Computed values

| Crystal | Space group | System | Method | Remark | Result | measured |
|---|---|---|---|---|---|---|
| TiCo(0 1 0) surface | Pnma | 12.2 Å film | SOGGA | doubtful: it includes the strain energy of another functional's geometry | surface energy 2.68 J m-2 | - |
| In4SnTe5 | I4/mmm | (001) surface, 15.5 Å film | r²SCAN+SOC | - | average DOS within approximately ±0.2 eV of the Fermi level 0.423 states/eV per atom | - |
| ordered AlP₀.₈As₀.₂ | Cm | - | r²SCAN+D4 | doubtful | conduction-band effective mass 0.32 mₑ | - |
| RuCu3Al6 | P3m1 | Pb substituting for Al (site 1 of 6), 1 in 18 | OFR2 | doubtful: it includes the strain energy of another functional's geometry | energy of substitution 1.73 eV | - |
| K₂ScRuO₆ | Fm3̄m | Ca substitutional on Sc (Ca_{Sc}), 1 in 4 | DFT-HSE06 | doubtful: the cells may be in different spin or electronic states, so their differences needn't come from the stated change | average DOS within approximately ±0.4 eV of the Fermi level 0.249 states/eV per atom | - |
| TiPt₈ | I4/mmm | Au substitutional on Pt (Au_{Pt}) (next to 11 Pt and 1 Ti), 4.17% Au | AM05 | - | average DOS within approximately ±0.4 eV of the Fermi level 0.847 states/eV per atom | - |
| Na2Li2CaBi2 | R-3m | (11-20) surface, 4.9 Å film | DFT-PBEsol | - | surface energy 0.48 J m-2 | - |
| X1-LSO | - | Sn substitutional on Si (Sn_{Si}), 1 in 4 | DFT-PBEsol | - | computed largest energy gap near the Fermi level 3.108 eV; computed energy separation between the highest filled and lowest empty states 3.108 eV | undoped Lu2SiO5 (C2/c): optical gap = 6.6 eV (8 K) |